Computed values

formula  space group  system  method  remark  result  experimental value
TlF  -  (010) film, about 9 Å thick, with In for the outermost Tl  rVV10  -  VBM depth below vacuum 5.67 eV  -
tetragonal Ir3RhAl4  I4/mmm  -  PBEsol+DMFT  -  long-time d-shell moment in the paramagnet (maximum over sites) 0.082 Bohr magnetons; largest equal-time local magnetic moment of any d shell 1.121 Bohr magnetons; quasiparticle mass enhancement 1.036  -
hexagonal LiSrP  P-6m2  Lu-on-Sr substitution, 1 of 8 replaced  HSE  -  computed widest DOS gap near the Fermi level EF 0.572 eV; net spin magnetic moment per cell 1 Bohr magnetons; maximum local spin moment 0.045 Bohr magnetons  -
NaNiAsO4  P-1  -  r²SCAN  -  computed widest DOS gap near the Fermi level EF 2.748 eV; computed E_gap (HOMO-LUMO) 2.748 eV  -
PtGaSi  P4/nmm  (101) surface, 10.1 Å film  GGA-PBEsol  -  surface energy 1.06 J/m^2  -
rhombohedral Ba4SiGe  R-3m  (10-10) facet, 9.6 Å thick  r²SCAN  -  mean nearest-neighbour distance 3.302 Å; slab thickness d between the centres of the outermost atoms 8.761 Å; minimum atomic pair distance r_min 3.147 Å  -
orthorhombic AgSnCrSe3  Cmcm  -  vdW-DF2  -  total magnetic moment per atom 0.50 μB per atom  -
geikielite (MgTiO3)  R-3  Ir substituting for Mg, 1 in 8  HSE  -  computed widest DOS gap near the Fermi level EF 2.464 eV; computed E_gap (HOMO-LUMO) 0.000 eV; net spin magnetic moment per cell 1 Bohr magnetons; maximum local spin moment 0.244 Bohr magnetons  undoped MgTiO3 (geikielite, R-3): band gap = 3.7 eV
monoclinic FeCo2NiB4  Pm  Al-on-Fe substitution, 1 of 4 replaced  HSE  -  density of states within about 0.4 eV of the Fermi energy 0.219 states/eV per atom  -
Fe7GaAl4  P-3m1  (10-10) surface, 10.5 Å film  LDA  -  WF 4.30 eV  -
rutile vanadium(IV) oxide  P42/mnm  (101) facet, 9.5 Å thick  WC  doubtful: it includes the strain energy of another functional's geometry  surface energy 1.12 J/m^2  -
orthorhombic BaO3  Aea2  (010) facet, 3.6 Å thick  GGA-PBEsol  -  VBM depth below vacuum 4.38 eV  -
monoclinic Pt2Se3Te  P2/m  -  r2SCAN+rVV10  -  density of states within about 0.4 eV of the Fermi energy 0.282 states/eV per atom  -
orthorhombic AgCNS  -  -  r²SCAN  doubtful  length of lattice vector c 4.148 Å  a = 7.043, b = 11.219, c = 4.083 Å (diffraction, on the paper's own axes)
tetragonal Ca2CuGa3Al4  P-4m2  neutral missing Ca atom, 30 atoms per supercell  HSE  -  density of states within about 0.4 eV of the Fermi energy 0.247 states/eV per atom  -
PdNi5  P-62m  (10-10) surface, 3.8 Å film  GGA-PBEsol  -  surface energy 2.50 J/m^2  -
Sc3ZrPd2  P4/mmm  -  r²SCAN  -  E_form -0.61 eV atom⁻¹  -
orthorhombic TlCO2H  Pnna  (001) facet, 5.8 Å thick  HISS+SOC  -  conduction band minimum below the vacuum level 3.35 eV  -
Rh2Ga2Ge  P-3m1  (10-10) surface, 7.2 Å film  GGA-PBEsol  -  computed band-gap energy 0.00 eV  -
rhombohedral LaFeAl2O6  R3  neutral missing Al atom (site 2 of 2), supercell size: 40 atoms, reference: pure elements  HSE  not the ground state; doubtful: it includes the strain energy of another functional's geometry  defect formation enthalpy ΔHf 11.87 eV  -
tetragonal CaAu2Si2  I4/mmm  (100) facet, 6.5 Å thick  r2SCAN+SOC  -  WF 4.18 eV  -
hexagonal BaBrI  P-62m  -  HSE  -  E_form -2.32 eV atom⁻¹  -
monoclinic yttrium monocarbide (YC)  C2/m  (010) facet, 3.5 Å thick  HSE12s  -  computed band-gap energy 0.00 eV  -
tetragonal Sr2Rh3PtGa4  P-4m2  neutral missing Rh atom (5-fold site), supercell size: 30 atoms, reference: pure elements  HSE  doubtful: it includes the strain energy of another functional's geometry  defect formation enthalpy ΔHf 1.80 eV  -
triclinic InAl5P2BiAs3  P1  -  MACE-MPA-0 (machine-learned potential)  -  E_mix (ref. InAl5P2Bi4 and InAl5P2As4, both Cm) 24.32 meV atom⁻¹  -
RbIn4I5  -  (100)-cut slab, ≈11-Å-thick layer, film plane {310} in the underlying cubic frame, outermost In exchanged for Au  GGA-PBEsol  -  mean nearest-neighbour distance 2.970 Å; thickness between the outermost atoms 9.361 Å; nearest-neighbor distance between a substituted site and the rest of the film 2.578 Å  -
CrNiN2  I-42d  (110) surface, 4.5 Å film  LDA  -  WF 4.97 eV  -
orthorhombic Fe2Pt3  Fdd2  (100) facet, 6.9 Å thick  GGA-PBEsol  -  surface energy 1.74 J/m^2  -
Hf3Co2Cu  P4/mmm  -  HSE  doubtful: it includes the strain energy of another functional's geometry  E_form -0.05 eV atom⁻¹  -
TaNbCrRu  P4mm  -  MS-PBEl  -  density of states within about 0.2 eV of the Fermi energy 0.353 states/eV per atom; average Fermi velocity 4.363 10⁵ m/s  -
monoclinic ScCuSSe  C2/m  -  PET-OMat-S (machine-learned potential)  -  lowest q = 0 optical phonon frequency ν_opt (minus sign if imaginary) 82.99 1/cm  -
Y2Ni3  Cmce  (110) surface, 8.8 Å film  r2SCAN+rVV10  -  WF 3.44 eV  -